DFT results

With r2SCANh, we obtain for the cesium rubidium chromium selenide CsRb₂Cr₃Se₆ (space group Cm) a mean atomic volume of 25 Å^3/atom.

With PET-OMAD-S (machine-learned potential), we obtain for the iridium lead germanide Ir₂PbGe (space group Pmc2₁) a mean atomic volume of 18 Å^3/atom.

With PET-OMat-S (machine-learned potential), we obtain for the beryllium cadmium selenide BeCdSe₂ (space group I-42d) a mean atomic volume of 23 Å^3/atom.

With r²SCAN, we obtain for the Co-Ag-Cu compound Co₃Ag₂Cu₂ (space group R3m) a mean atomic volume of 13 Å^3/atom.

Calculations on the Ba-Sr-La compound BaSr₄La (space group Amm2) with r²SCAN yield a mean atomic volume of 53 Å^3/atom.

Calculations on the Ni-Cu-Zn compound NiCu₂Zn₃ (space group P-3m1) with GGA-PBEsol yield a mean atomic volume of 12 Å^3/atom.

With GGA-PBEsol, we obtain for the Ba-Ag-Al compound Ba₄Ag₃Al (space group Pmm2) a mean atomic volume of 35 Å^3/atom.

Calculations on the Y-U-Bi compound YU₃Bi₄ (space group Pm-3m) with HSE yield a mean atomic volume of 34 Å^3/atom.

Calculations on the lanthanum iridium oxide LaIr₂O₆ (space group P-31m) with SOGGA yield a mean atomic volume of 13 Å^3/atom.

With optPBE-vdW, we obtain for CoNi3B4 (space group Cm) a mean atomic volume of 8 Å^3/atom.

With MACE-MPA-0 (machine-learned potential), we obtain for the strontium vanadium oxide SrVO₃ (space group R-3m) a mean atomic volume of 12 Å^3/atom. As measured, SrVO3 (Pm-3m) has a volume of 11.35 Å³/atom (diffraction).

Calculations on the Fe-Cd compound FeCd₆ (space group Cmcm) with MACE-MPA-0 (machine-learned potential) yield a mean atomic volume of 21 Å^3/atom.

With r²SCAN, we obtain for GeSiTa (space group Fmm2) a mean atomic volume of 15 Å^3/atom.

With r²SCAN, we obtain for Mn2ZnO6 (space group P-31m) a mean atomic volume of 10 Å^3/atom.

Calculations on HfTiSn (space group P-62m) with MACE-MPA-0 (machine-learned potential) yield a mean atomic volume of 20 Å^3/atom.

With r²SCAN, we obtain for RbCdBiBr6 (space group P312) a mean atomic volume of 39 Å^3/atom.